LiK2BiBr6 (R-3), on the lattice of LiK2BiCl6 by HISS => computed minimum direct band gap 4.768 eV
ordered Mg0.5Cd0.5Se0.75S0.25 (P1) by PBEsol+D3(BJ) => computed band-gap energy 1.2 eV
WMoCuAl9 (P312) by r²SCAN (remark: doubtful) => intrinsic resistivity at 300 K 224 uOhm cm
MgCd2Se3 (Cmc21) by r²SCAN => formation energy -1.0 eV/atom
ordered In0.6Ga0.4P0.6Sb0.4 (R3m) by MACE-MPA-0 (machine-learned potential) (remark: without LO-TO splitting) => top zone-centre optical mode 329 cm-1
ordered Cs0.25Rb0.25Li0.5Br0.75Cl0.25 (Amm2) by HSE => volume per atom 33 Å³ per atom
CuF3 (R-3c), +2.4% biaxial strain in the (10-10) plane, other dimensions held by PBEsol+U => computed band-gap energy 0.0 eV
CsHg2GaSe4 (I222) by GGA-PBEsol => volume per atom 31 Å³ per atom
AgSnBi (F-43m) by DFT-LDA => incompressibility 71 GPa
YAsS2 (Cm) by r²SCAN => min. optical phonon freq. at Γ (imag. as negative) 66.03 cm-1
fluorite-type CoSi2 (Fm-3m), +2.25% shear strain between [110] and [001] by HSE => density of states within about 0.2 eV of the Fermi energy 0.259 states/eV per atom, average Fermi velocity 9.685 10⁵ m/s, E(ε) − E(0) 1.999 meV per atom, tangential stress 2.358 GPa
AlB4P4Sb (I-4) by PET-OMat-S (machine-learned potential) => volume per atom 15 Å³ per atom
Cd4SSe2Te (P-4m2) by Stillinger-Weber (force field) (remark: without LO-TO splitting) => top zone-centre optical mode 364 cm-1
NbNi2Si2 (I4/mmm) by r²SCAN => c-axis resistivity scaling figure of merit (ρ_0λ) 12.08 10⁻¹⁶ Ω m²
inverse Heusler Fe2CoSi by r²SCAN => total magnetic moment per atom 1.3 Bohr magnetons per atom [experiment: saturation moment per atom 1.22 μB (polycrystal, 5 K, SQUID magnetometry at 5 T)]
V3Fe (Pm-3n) by r²SCAN => min. optical phonon freq. at Γ (imag. as negative) 186.8 cm-1
CsLiSeO4 (F-43m) by MACE-MPA-0+D3(BJ) (machine-learned potential) (remark: without LO-TO splitting) => top zone-centre optical mode 854 cm-1
Co2RhNi3Mg6 (Immm) by GGA-PBEsol => min. optical phonon freq. at Γ (imag. as negative) 71.93 cm-1
Ni4BC (P4/mmm), on the lattice of Ag4BC by HSE (remark: without LO-TO splitting) => top zone-centre optical mode 180 cm-1
Mg2ZnC3N6 (C2/m) by MACE-MPA-0 (machine-learned potential) => volume per atom 11 Å³ per atom
In2AgSn2 (P-3m1) by GGA-PBEsol => volume per atom 26 Å³ per atom
ordered CdS0.4Se0.2Te0.4 (R3m) by r2SCAN+D3(BJ)-ATM => computed minimum direct band gap 0.449 eV
ordered Cd0.4Mg0.6S0.4Te0.6 (R3m), (0001) plane strained biaxially by +1% by TASK => computed minimum direct band gap 2.046 eV
LaGd2In (P4/mmm) by MACE-MPA-0 (machine-learned potential) (remark: not the ground state) => formation energy -0.2 eV/atom
LaRh2B2P (I4/mmm) by MACE-MPA-0 (machine-learned potential) (remark: without LO-TO splitting) => top zone-centre optical mode 502 cm-1
Ga2Te3 (R-3m), in the unit cell of In2Te3 by AM05+SOC => density of states within about 0.2 eV of the Fermi energy 0.502 states/eV per atom
Ni2CuAl (I4/mmm) by PET-OMat-S (machine-learned potential) => elastic stiffness coefficient c44 117.5 GPa, Poisson's ratio (Hill) 0.304, polycrystalline longitudinal elastic wave velocity v_l 5.983 km/s, transverse sound velocity v_t of the polycrystalline aggregate 3.174 km/s, Debye temperature Θ_D from the average sound velocity 467.4 K
CoRh3Si8 (Pm-3m) by r²SCAN => calculated density 5.715 g/cm³, mean distance to the closest neighbouring atom 2.330 Å, unit-cell edge length a 5.562 Å, mean separation ⟨d⟩ between cobalt and its 8 closest neighbors 2.290 Å, mean separation ⟨d⟩ between rhodium and its 8 closest neighbors 2.451 Å
ordered InSn0.5Ge0.5S2 (P2/m) by GGA-PBEsol => min. optical phonon freq. at Γ (imag. as negative) 61.65 cm-1
In4BiSb3 (P-43m), uniaxial strain ε = +1.6% along [001] by MACE-MPA-0 (machine-learned potential) => E(ε) − E(0) 0.754 meV per atom, uniaxial stress (+ tensile, − compressive) 0.424 GPa
BaSrSnO4 (Cmcm) by GGA-PBEsol => formation energy -2.5 eV/atom
ScMg2Sb (P4/mmm) by OFR2 => volume per atom 21 Å³ per atom